CaCN2 [R-3m, rhombohedral] by r2SCAN+rVV10 (remark: without LO-TO splitting) → highest phonon wavenumber at q = 0 (without LO–TO splitting) 2073 cm^-1 [expt.: highest zone-centre phonon = 2031 cm⁻¹ (powder, IR absorption)]
LiSrAs [Pnma] by the Wannier-Mott model (on r2SCAN's masses and permittivity) → Wannier-Mott exciton radius 20.8 Å, Eb (Wannier-Mott) 0.045 eV